DFT results

crystal; symmetry; system; observed; method; atomic volume [A^3/atom]
γ′-TiCo3; -; -2.4% (111) biaxial strain; unstrained TiCo3 (Pm-3m): volume 11.38 Å³/atom (diffraction); MACE-MPA-0 (machine-learned potential); 11
WP2; Cmc21; +1% biaxial strain in the (001) plane; unstrained WP2 (Cmc21): volume 14.64 Å³/atom (diffraction); PET-OMAD-S (machine-learned potential); 15
MgSn4Se5; R-3m; -0.5% biaxial strain in the (0001) plane; -; HSE06 hybrid DFT; 26
YWN3; No. 6; +1.2% (001) biaxial strain; -; r2SCAN meta-GGA; 16
ordered Mg0.25Cd0.25Hg0.5Te; No. 8; -; -; r2SCAN meta-GGA; 35
Hg4Zn4S7Se; P3m1; -; -; r2SCAN meta-GGA; 23
Al5N2P3; R3m; -; -; DFT (PBEsol); 16
TiRuAl2; F-43m; at 4 GPa; -; HSE06 hybrid DFT; 14
CoPt2Cu3; No. 63; -; -; DFT (PBEsol); 13
W2N; Pmmn; -; -; HSEsol; 12
PdIrGe; No. 186; -; -; r²SCAN+D3(BJ)-ATM; 15
ordered Sr0.25Ca0.75S; No. 123; +1.5% uniaxial strain parallel to [110]; -; HSE06 hybrid DFT; 25
LaNi2P2; I4/mmm; at 6 GPa; LaNi2P2 (I4/mmm) at ambient pressure: volume 15.47 Å³/atom (diffraction); DFT (PBEsol); 14
CaGe4O9; C2; -; -; MACE-MPA-0 (machine-learned potential); 13
ordered SnS0.2Se0.6Te0.2; No. 160; +0.75% uniaxial strain parallel to [0001]; -; r2SCAN meta-GGA; 28
Zr4AlC2Sb; No. 187; -; -; DFT (PBEsol); 17